- ZrTe2 [R-3m, no. 166], -1.2% uniaxial strain along [11-20]: vdW-DF3-opt2 cell volume per atom 30.8 Å³/atom
- SrH2PbO2Br2 [Cm, no. 8]: MACE-MPA-0+D3(BJ) (machine-learned potential) cell volume per atom 19.3 Å³/atom
- GaIn3N3As [P3m1]: r²SCAN cell volume per atom 17.1 Å³/atom
- CuAlSe2 [Pm, no. 6], at 0.5 GPa: MACE-MPA-0+D3(BJ) (machine-learned potential) cell volume per atom 20.1 Å³/atom; vs experiment: CuAlSe2 (I-42d) at ambient pressure: volume 21.54 Å³/atom (diffraction)
- Nb8Pd [I4/mmm]: MACE-MPA-0 (machine-learned potential) cell volume per atom 17.9 Å³/atom
- B2 TiCo [Pm-3m, no. 221], +3% biaxial strain in the (110) plane: LDA (remark: doubtful) cell volume per atom 12.5 Å³/atom
- TaTi3C2 [Pm]: N12 cell volume per atom 12.9 Å³/atom
- MgAgSe2O6 [C2/m]: GGA-PBEsol cell volume per atom 14.6 Å³/atom
- Al2NP [R3m, no. 160]: LDA cell volume per atom 14.7 Å³/atom
- Cs2SrCaCl6 [Fm-3m, no. 225]: PET-MAD-S 1.6+D3(BJ) (machine-learned potential) cell volume per atom 33.3 Å³/atom
- Cu7Si [Fm-3m, no. 225], -1% uniaxial strain along [110]: GGA-PBEsol cell volume per atom 11.4 Å³/atom
- Ag2AlBTe4 [I-4, no. 82]: r²SCAN cell volume per atom 27.5 Å³/atom
- ScCuMnGe2 [I-4m2, no. 119]: GGA-PBEsol cell volume per atom 15.5 Å³/atom
- TiMo2Nb3C3 [R3]: GGA-PBEsol cell volume per atom 13.1 Å³/atom
- Sc3NbO [Pm-3m, no. 221]: r²SCAN cell volume per atom 17.3 Å³/atom
- GaAgTe4 [P2/m, no. 10], at 1 GPa: TM cell volume per atom 25.9 Å³/atom
- MgYAlSi2 [P3m1]: r2SCAN+SOC cell volume per atom 21.3 Å³/atom
- CsCu3S2 [C2/m, no. 12]: r2SCAN+rVV10 cell volume per atom 19.2 Å³/atom
- CaAgCuSi2 [I-4m2], at 1.5 GPa: HSE cell volume per atom 17.5 Å³/atom
- Mg2HfO4 [C2/m, no. 12]: GGA-PBEsol cell volume per atom 12.7 Å³/atom
- CrTiAs2 [P-3m1]: r2SCAN+rVV10 cell volume per atom 16.9 Å³/atom
- V6RhGa [Pm-3]: GGA-PBEsol cell volume per atom 13.1 Å³/atom
- Cu2HgSnTeSe3 [Cm, no. 8]: optPBE-vdW cell volume per atom 27.5 Å³/atom
- Hf2TiNbN4 [P3m1, no. 156]: r²SCAN cell volume per atom 10.9 Å³/atom